Computed values

| Compound | Symmetry | Case | Method | Remark | Result | observed |
|---|---|---|---|---|---|---|
| C49 TiSi2 | - | (100)-plane biaxial strain: +2%, cell clamped out of plane | HSE06 | - | DOS near EF (about ±0.2 eV) 0.194 states/eV per atom; strain energy 11.51 meV atom⁻¹; mean in-plane stress σ∥ (positive = tensile) 6.310 GPa | - |
| tetragonal HgZn4Te4S | I-4, no. 82 | - | PET-OMAD-S (machine-learned potential) | - | Debye temperature from elastic wave velocities 206.0 K | - |
| orthorhombic GeSi9C2 | Pmm2, no. 25 | +1.6% strain applied along the [100] axis | rev-vdW-DF2 | - | DOS near EF (about ±0.4 eV) 0.046 states/eV per atom | - |
| rhombohedral In2Sb2S3Se3 | R3m, no. 160 | (0001)-plane biaxial strain: +2%, cell clamped out of plane | PET-OMat-S+D3(BJ) (machine-learned potential) | without LO-TO splitting | ω_max(Γ) 251 cm-1 | - |
| CsMnAs | P4/nmm | - | rVV10 | not the ground state | density ρ 4.612 g cm⁻³; average distance from each atom to its closest neighbor 2.808 angstrom; a 3.957 angstrom; cell parameter along the c axis 12.08 angstrom; average distance from the Cs site to its 12 nearest neighbors 3.882 angstrom | a = 4.417 Å (powder, 10 K, neutron diffraction) |
| orthorhombic AuGaSTe | I212121, no. 24 | lattice fixed to that of AgGaSTe | r2SCAN | - | average distance from each atom to its closest neighbor 2.481 angstrom; average distance from the Au site to its 4 nearest neighbors 2.671 angstrom | - |
| trigonal BeS | P-3m1, no. 164 | - | rVV10 | without LO-TO splitting | ω_max(Γ) 576 cm-1 | - |
| infinite-layer SrCuO2 | P4/mmm, no. 123 | +0.75% strain applied along the [100] axis | PBEsol | - | V/N 13 Å³ per atom | - |
| monoclinic SnPt3O8 | C2/m, no. 12 | - | PBEsol | doubtful | static dielectric constant 15 | - |
| BaIrGe | P4/nmm | +3% biaxial strain in the (001) plane | SevenNet-0 (machine-learned potential) | doubtful: it relaxed to a cell whose proportions differ from the given one's by over 8%; without LO-TO splitting | ω_max(Γ) 225 cm-1 | - |
| orthorhombic Ca2MnO3 | Immm, no. 71 | lattice fixed to that of Ca2CuO3 | BEEF-vdW | - | net magnetic moment μ 0.6 μB per atom | - |
| monoclinic RbSnH | P21/m, no. 11 | - | PBEsol+SOC | - | Debye temperature from elastic wave velocities 154.2 K | - |
| monoclinic CdAu2Sn | Pm, no. 6 | lattice fixed to that of MgAu2Sn | optB86b-vdW | - | calculated band gap 0.0 eV | - |
| monoclinic KNaTl2O2 | Cm, no. 8 | - | r2SCAN | - | E_form -1.1 eV atom⁻¹ | - |
| Ba2SrMgO | P4/mmm | - | r2SCAN | doubtful: the cell and its end members may not have kept one structure | energy relative to the composition-weighted average of Ba3MgO and Sr3MgO in their Pm-3m forms 4.544 meV atom⁻¹ | - |
| trigonal Ca3N2 | P-3m1, no. 164 | +2.4% biaxial strain parallel to (10-10) | AM05 | without LO-TO splitting | ω_max(Γ) 416 cm-1 | - |
| ReO3-type WO3 | - | - | HSE06 | without LO-TO splitting | ω_max(Γ) 573 cm-1 | - |
| monoclinic V4CrW | P2/m, no. 10 | - | HSE06 | - | V/N 13 Å³ per atom | - |
| orthorhombic Ti3VSi4 | Pmmm, no. 47 | - | PET-OMat-S (machine-learned potential) | - | bulk elastic modulus 140 GPa | - |
| Ag5Sn | P-62m | - | r2SCAN+rVV10 | - | V/N 18 Å³ per atom | - |
| monoclinic KTlIn2Cl4 | P2/m, no. 10 | - | GW (G0W0 from HSE06) | - | calculated band gap 3.5 eV | - |
| trigonal CaInSnH | P3m1, no. 156 | - | HISS | - | Debye temperature from elastic wave velocities 258.0 K | - |
| triclinic Sn2S3Se | P-1, no. 2 | - | rVV10 | - | E_form -0.4 eV atom⁻¹ | - |
| tetragonal CaPt2SiGe | I4mm, no. 107 | - | vdW-DF-cx | - | V/N 18 Å³ per atom | - |